Calculated properties

[PBEsol] Rb2TiClBr5 (I4mm): mean atomic volume = 30.6 Å3/atom
[r2SCAN] Sr2TaPt4Si3 (P-4m2): mean atomic volume = 19.0 Å3/atom
[SevenNet-0 (machine-learned potential)] KIn3I4 (Cmmm): mean atomic volume = 46.6 Å3/atom
[HSE06] L12 TiPd3, -2.4% uniaxial strain along [111]: mean atomic volume = 14.5 Å3/atom [experimental value: unstrained TiPd3 (Pm-3m): volume = 13.94 Å³/atom (diffraction)]
[MACE-MPA-0 (machine-learned potential)] TaWMo2C4 (P3m1), at 3 GPa: mean atomic volume = 10.5 Å3/atom
[rev-vdW-DF2] AuGaCl4 (P-1): mean atomic volume = 27.6 Å3/atom
[PET-OMat-S (machine-learned potential)] MnRu5Co6 (Cmmm): mean atomic volume = 12.0 Å3/atom
[PET-OMAD-S (machine-learned potential)] CdHg2Se3 (F222) (remark: doubtful: it relaxed to a cell whose proportions differ from the given one's by over 8%): mean atomic volume = 22.2 Å3/atom